Computed values

## CsCl-type LuAu, compare: structure
LDA results
V0 (LDA): 20.34 Å³/atom
energy of formation ΔEf (DFT-LDA): -0.885 eV atom⁻¹
experiment: volume = 21.35 Å³/atom (diffraction)

## MgPH (No. 40)
r2SCAN results
DOS effective mass of electrons mde: 0.58 m_e
effective electron mass mn* in the direction of lowest mass: 0.36 m_e
m*e along the heaviest axis: 0.77 m_e
vertical energy gap from the conduction band edge to the next band up: 0.07 eV
density of states effective mass of holes mdh: 0.78 m_e
lowest hole effective mass in any crystal direction: 0.26 m_e

## MgBeBr4 (No. 63)
HSE06 results
computed Eg (direct): 4.36 eV

## Rb2Zn3Te4 (No. 21)
r2SCAN+rVV10 results
min ω_opt(Γ): 52 1/cm
highest Γ-point phonon frequency including LO–TO splitting: 202 1/cm

## TlCa2SbTe4 (No. 65)
r2SCAN+rVV10 results
lowest optical phonon frequency: 38 1/cm
highest Γ-point phonon frequency including LO–TO splitting: 196 1/cm

## Sn3Mo4Te8Cl6 (P312)
r2SCAN+rVV10 results
ρ_calc: 5.39 g/cm3
energy relative to the most stable decomposition products: 68 meV/atom
cohesive energy of the solid: 3.60 eV atom⁻¹

## Li2W4O13 (C2)
r2SCAN results
computed band gap: 2.12 eV

## Li2PtH2 (No. 139)
PBEsol results
phonon-limited electrical resistivity at 300 K in the lowest-resistivity direction: 3.41 μΩ cm
ratio of the resistivity along the least conductive direction to that along the most conductive: 22.82
phonon-limited electrical resistivity at 77 K from the Ziman formula: 0.80 μΩ cm
temperature coefficient of the phonon-limited resistivity at 300 K: 0.462 % per K
electron momentum relaxation time at 300 K (Drude model): 45.0 fs
ħω_p (PBEsol): 4.27 eV

## Na3HTe (No. 194)
r2SCAN+rVV10 results
formation enthalpy: -0.78 eV atom⁻¹

## YGaO (P4/nmm)
r2SCAN+rVV10 results
spectral width of the transparent region above the lowest plasmon frequency: 0.00 eV
bandwidth of hyperbolic dispersion: 3.46 eV
metric chroma (C*): 1
CIELAB lightness: 86
CIE a*: 0.00
colour coordinate b*: 1

## CaZnSb2 (No. 11)
r2SCAN+rVV10 results
cell volume per atom: 25.4 Å³/atom

## KSnSb (R3m)
r2SCAN+rVV10 results
DOS effective mass of electrons mde: 1.05 m_e
effective electron mass mn* in the direction of lowest mass: 0.23 m_e
m*e along the heaviest axis: 0.57 m_e
vertical energy gap from the conduction band edge to the next band up: 1.43 eV
density of states effective mass of holes mdh: 0.91 m_e
lowest hole effective mass in any crystal direction: 0.14 m_e

## MgN2 (No. 139)
r2SCAN results
formation enthalpy: 0.18 eV atom⁻¹

## YbIrIn5 (No. 123)
PBEsol results
f → unoccupied band transition energy within Hubbard-I: 0.2 eV

## CaLaIrI (No. 164)
r2SCAN+rVV10 results
ρ_calc: 6.93 g/cm3
energy relative to the most stable decomposition products: 103 meV/atom
cohesive energy of the solid: 4.86 eV atom⁻¹
density of states at the Fermi energy: 0.21 per eV per atom

## NiAs-type AuSn
r2SCAN results
ρ_calc: 11.39 g/cm3
energy relative to the most stable decomposition products: -43 meV/atom
cohesive energy of the solid: 3.47 eV atom⁻¹
density of states at the Fermi energy: 0.32 per eV per atom
experiment: density = 11.6 g/cm³ (NiAs type)

## β-HfNBr (No. 166)
r2SCAN results
largest principal effective mass of holes: 1.85 m_e
energy separation between the highest and second-highest valence bands at the VBM k-point: 0.83 eV
minimum energy separation to the next conduction band for states near the CBM: 1.24 eV
smallest separation ΔE_min to the next band for near-edge hole states: 0.70 eV
electron DOS effective mass m*de (limited, r2SCAN): 1.19 m_e

## Cs3LuF6 (Fm-3m)
r2SCAN results
remark: without LO-TO splitting
highest optical phonon frequency at Γ: 506 1/cm

## Ba2OIF (No. 67)
r2SCAN+rVV10 results
formation enthalpy: -3.13 eV atom⁻¹

## Nb2Sn (No. 63)
r2SCAN results
ρ_calc: 8.73 g/cm3
energy relative to the most stable decomposition products: 208 meV/atom
cohesive energy of the solid: 5.34 eV atom⁻¹
density of states at the Fermi energy: 0.56 per eV per atom

## Zn2Br7Cl (No. 15)
r2SCAN+rVV10 results
formation enthalpy: -0.64 eV atom⁻¹

## Mg(SCN)2 (No. 6)
HSE06, on the structure from r2SCAN results
high-frequency dielectric constant (HSE06): 3.29

## TlAu2InS4 (No. 10)
r2SCAN results
net magnetization: 0.00 Bohr magnetons per atom

## B2SO6 (No. 5)
r2SCAN+rVV10 results
remark: without LO-TO splitting
highest optical phonon frequency at Γ: 1502 1/cm

## MnNiCuGe2 (Pmma)
r2SCAN results
root mean square Fermi velocity: 5.82 10⁵ m/s

## Tl2SiF6 (No. 225), gap: own, wavelength: 589, thickness: 500
r2SCAN results
birefringence at 589 nm: 0.000
Abbe number (νd): 32.6

## MgAgSb (F-43m), element: Ag, at: X
r2SCAN, harmonic results
min ω_opt(Γ) (r2SCAN, < 0 if imaginary): 86 1/cm
r2SCAN frequency of the highest-lying Γ phonon before the LO-TO correction: 204 1/cm
lowest phonon frequency at cell-doubling wave vectors from r2SCAN (negative values denote imaginary modes): -6 1/cm
highest lattice vibrational frequency from the r2SCAN meta-GGA: 235 1/cm
DFT-r2SCAN lowest phonon wavenumber at the X point of the Brillouin zone (< 0 if imaginary): -6 1/cm

## CsCl-type ScMg
anisotropic Eliashberg theory in PBEsol results
Tc obtained by solving the anisotropic Eliashberg equations: 0.1 K

## GeBrCl (No. 62)
r2SCAN+rVV10 results
remark: without LO-TO splitting
highest optical phonon frequency at Γ: 262 1/cm

## FeRuP8 (C2)
r2SCAN results
ρ_calc: 4.40 g/cm3
energy relative to the most stable decomposition products: 25 meV/atom
cohesive energy of the solid: 4.22 eV atom⁻¹

## SrCaAl4 (F-43m)
r2SCAN results
red-green coordinate a* minus yellow-blue coordinate b*: 13

## RbGeCl3 (No. 160)
r2SCAN results
computed band gap: 2.26 eV
experiment: RbGeCl3 (P21/m): optical gap = 3.9 eV (powder, UV-visible absorption edge)